Computed values

Compound	Space group	System	Functional	V/N [Å³/atom]	experimental value
triclinic Fe₄O₅F	P1	-	r2SCAN+U	10.5	-
Ni3Bi2S2	C2/m	-	DFT (r2SCAN)	18.4	volume = 18.28 Å³/atom (diffraction)
Cs2Np2O7	I4/mmm	-	DFT (r2SCAN)	19.2	-
Bi2O2(NO2)Cl	Cmm2	-	DFT (r2SCAN)	16.0	-
Ti3Pd3AlSi2	P-62m	-	DFT (r2SCAN)	15.0	-
Mg3V2O5	C2/m	-	r2SCAN+U	9.6	-
monoclinic Tm(OH)₃	Pc	-	optB86b-vdW	9.7	-
hexagonal Ta₃BAs₂	P6₃/mmc	-	DFT (PBE)	15.8	-
distorted 1T-NbTe₂	-	NSP calculation	r2SCAN+rVV10	26.6	NbTe2 (C2/m): volume = 26.20 Å³/atom (diffraction)
cubic Pr-Au-Bi compound Pr₃Au₃Bi₄	I4̄3d	-	DFT (PBE)	27.9	-
CsPbSn	I-4	-	DFT (r2SCAN)	48.2	-
tetragonal copper gallium iodide (CuGaI₄)	I4̄2m	-	r2SCAN+rVV10	34.8	CuGaI4 (I-4): volume = 35.91 Å³/atom (diffraction)
rhombohedral Lu₂TaN₃I₂	R3m	-	r2SCAN+rVV10	19.6	-
monoclinic magnesium vanadium rhenium oxide (MgVReO₇)	P2₁	-	DFT (r2SCAN)	17.1	-
PmPd6Bi	Fm-3m	-	DFT (PBEsol)	17.0	-
orthorhombic TaI₂Cl₃	Pmmn	-	r2SCAN+D4	38.1	-
cubic barium yttrium antimonide (BaY₄Sb₁₂)	Im3̄	-	DFT (r2SCAN)	34.5	-
tetragonal cesium silver indium telluride (Cs₂Ag₃InTe₄)	P4₂/mcm	-	r2SCAN+rVV10	32.8	-
BeP2O6	I212121	-	DFT (PBE)	17.1	BeP2O6 (P21/c): volume = 11.51 Å³/atom (diffraction)
tetragonal Mn-Ni-Ga compound MnNiGa₂	I4/mmm	-	DFT (r2SCAN)	13.1	-
Th3Sb4	I-43d	-	r2SCAN+rVV10	29.9	volume = 29.51 Å³/atom (diffraction)
tetragonal Ti-Ga compound Ti₄Ga	I4/m	-	DFT (PBE)	16.7	-
GdPt2Sn	P63/mmc	-	DFT (PBE)	20.9	volume = 20.15 Å³/atom (diffraction)
NaPdF6	R-3	-	DFT (r2SCAN)	13.6	-